Compound & Symmetry & System & experimental value & Functional & Calculated band gap E$_{g}$ [eV] \\
\hline
LaNb$_{8}$O$_{14}$ & Pbam & - & - & HSE06 hybrid DFT & 0.00 \\
Ta$_{2}$As$_{4}$O$_{15}$ & P2$_{1}$ & - & - & HSE06 hybrid DFT & 5.27 \\
Sc$_{16}$Zr$_{48}$B & I4/mmm & NM calculation & - & r2SCAN meta-GGA & 0.00 \\
Gd$_{15}$Cu$_{16}$VO$_{48}$ & R3 & - & - & HSE06 hybrid DFT & 0.17 \\
Ag3PS4 & Pmn21 & - & band gap = 2.43 eV (powder, diffuse reflectance) & HSE06 hybrid DFT & 2.25 \\
Bi$_{2}$TeBr & R$\bar{3}$m & - & - & HSE06 hybrid DFT & 0.00 \\
CoSc8Al7F48 & R-3 & - & - & PBE0 & 5.12 \\
Sr2BeO3 & Cmce & - & - & r2SCAN meta-GGA & 4.51 \\
alpha-tellurium(IV) oxide & P4$_{1}$2$_{1}$2 & - & optical gap = 3.75 eV (α) & HSE06 hybrid DFT & 4.15 \\
Ca4ZnO5 & I4 & - & - & HSE06 hybrid DFT & 4.95 \\
Ag16TiSi7S24 & P1 & - & - & r2SCANh & 2.18 \\
Al$_{2}$Sn$_{2}$O$_{7}$ & C2/c & - & - & HSE06 hybrid DFT & 4.03 \\